r²SCAN run on CsAuCdSe2 (C2/m) finished: unit cell dimension a = 6.779 angstrom, b-axis lattice constant = 14.41 angstrom, cell parameter along the c axis = 6.440 angstrom
r²SCAN run on MgBe2N2 (P-3m1) finished: unit cell dimension a = 2.939 angstrom, cell parameter along the c axis = 5.060 angstrom; vs measured: a = 2.955, c = 5.088 Å (diffraction)
r²SCAN run on MoCu5 (P4/mmm) finished: unit cell dimension a = 2.557 angstrom, cell parameter along the c axis = 11.16 angstrom
HSE06 run on YVO4 (I41/amd), C substituting for O, 1 in 24 finished: unit cell dimension a = 7.146 angstrom, cell parameter along the c axis = 6.299 angstrom, average distance from the dopant site to its nearest neighbor = 1.860 angstrom, relative change in volume per atom = 1.234 %
r²SCAN run on PtPd5 (P-6m2), Ag substitutional on Pd (AgPd) (site 2 of 3), 1 in 45 finished: unit cell dimension a = 2.738 angstrom, cell parameter along the c axis = 13.93 angstrom, average distance from the impurity site to the 12 nearest atoms = 2.785 angstrom, relative change in volume per atom = 0.227 %
r²SCAN run on CsSrSbBr6 (P312) finished: unit cell dimension a = 7.650 angstrom, cell parameter along the c axis = 7.896 angstrom, mass per unit volume = 3.410 g cm⁻³, mean nearest-neighbour distance = 2.939 angstrom, shortest interatomic distance = 2.823 angstrom
r²SCAN run on Ga7AlN8 (P3m1), Mg substitutional on Ga (MgGa) (site 2 of 7), 14.3% Mg finished: unit cell dimension a = 3.175 angstrom, cell parameter along the c axis = 21.01 angstrom, average distance from the impurity site to the 4 nearest atoms = 2.051 angstrom, relative change in volume per atom = 1.854 %
GGA-PBEsol run on TlHSnF6 (P1) finished: unit cell dimension a = 4.848 angstrom, b-axis lattice constant = 5.474 angstrom, cell parameter along the c axis = 5.900 angstrom
r²SCAN run on strontium aluminum niobate (Fm-3m), Cd substitutional on Nb (CdNb), 1 in 4 finished: unit cell dimension a = 7.834 angstrom, average distance from the impurity site to the 6 nearest atoms = 2.123 angstrom, relative change in volume per atom = 1.811 %
r²SCAN run on Nb2VWC3 (R3m) finished: unit cell dimension a = 3.089 angstrom, cell parameter along the c axis = 29.53 angstrom, mass per unit volume = 9.325 g cm⁻³, mean nearest-neighbour distance = 2.127 angstrom, shortest interatomic distance = 2.021 angstrom
r²SCAN run on padmaite (PdBiSe), Pt substitutional on Pd (PtPd), 1 in 8 finished: unit cell dimension a = 6.498 angstrom, average distance from the impurity site to the 6 nearest atoms = 2.691 angstrom, relative change in volume per atom = 0.042 %
r²SCAN run on KNa2LaCl6 (R3), Mg substituting for Na (site 1 of 2), 1 in 6 finished: unit cell dimension a = 7.223 angstrom, cell parameter along the c axis = 19.07 angstrom, average distance from the impurity site to the 6 nearest atoms = 2.531 angstrom, relative change in volume per atom = -2.324 %
r²SCAN run on AgCu2PS4 (Pmn21), Mn substitutional on Cu (MnCu), 1 in 8 finished: unit cell dimension a = 7.639 angstrom, b-axis lattice constant = 6.289 angstrom, cell parameter along the c axis = 6.272 angstrom, average distance from the impurity site to the 4 nearest atoms = 2.369 angstrom, relative change in volume per atom = 1.999 %
r²SCAN run on La2Ni4AlP3 (P-4m2) finished: unit cell dimension a = 4.022 angstrom, cell parameter along the c axis = 9.661 angstrom
r²SCAN run on CV2 (P-3m1), Re substitutional on vanadium (Re_V), 1 in 18 finished: unit cell dimension a = 2.885 angstrom, cell parameter along the c axis = 4.494 angstrom, average distance from the impurity site to the 3 nearest atoms = 2.058 angstrom, relative change in volume per atom = 0.427 %
r²SCAN run on MgCu8In3 (P3m1) finished: unit cell dimension a = 5.032 angstrom, cell parameter along the c axis = 7.878 angstrom
GGA-PBEsol run on Fe5Ni6Ga (C2/m) finished: unit cell dimension a = 12.19 angstrom, b-axis lattice constant = 4.979 angstrom, cell parameter along the c axis = 4.312 angstrom, mass per unit volume = 8.895 g cm⁻³, mean nearest-neighbour distance = 2.449 angstrom, β (conventional cell) = 90.26 °
r²SCAN run on YScPt4Al2 (P-6m2), Sn substituting for Al, 1 in 8 finished: unit cell dimension a = 4.305 angstrom, cell parameter along the c axis = 8.982 angstrom, average distance from the impurity site to the 6 nearest atoms = 2.684 angstrom, relative change in volume per atom = 1.229 %
HSE06 run on K2Al2As2O (P-1) finished: unit cell dimension a = 11.57 angstrom, b-axis lattice constant = 3.990 angstrom, cell parameter along the c axis = 7.920 angstrom, mass per unit volume = 3.117 g cm⁻³, mean nearest-neighbour distance = 2.352 angstrom, average distance from K to its 12 nearest neighbors = 3.426 angstrom
r²SCAN run on Sr8PtBi5 (I-4) finished: unit cell dimension a = 10.01 angstrom, cell parameter along the c axis = 10.11 angstrom
r²SCAN run on Ag2CuSiS4 (I-4), Al substituting for Si, 1 in 4 finished: unit cell dimension a = 5.584 angstrom, cell parameter along the c axis = 10.39 angstrom, average distance from the impurity site to the 4 nearest atoms = 2.244 angstrom, relative change in volume per atom = 0.598 %
r²SCAN run on ZrMoN2 (P-6m2), F substituting for N (next to 3 Mo and 2 Zr), 1 in 16 finished: unit cell dimension a = 3.722 angstrom, cell parameter along the c axis = 4.413 angstrom, average distance from the impurity site to the 5 nearest atoms = 2.637 angstrom, relative change in volume per atom = 3.308 %
r²SCAN run on BaAgGaGe2 (I-4m2) finished: unit cell dimension a = 4.647 angstrom, cell parameter along the c axis = 10.60 angstrom, mass per unit volume = 6.678 g cm⁻³, mean nearest-neighbour distance = 2.801 angstrom, shortest interatomic distance = 2.539 angstrom
r²SCAN run on AgCd3PS6 (Cc) finished: unit cell dimension a = 12.37 angstrom, b-axis lattice constant = 7.167 angstrom, cell parameter along the c axis = 12.38 angstrom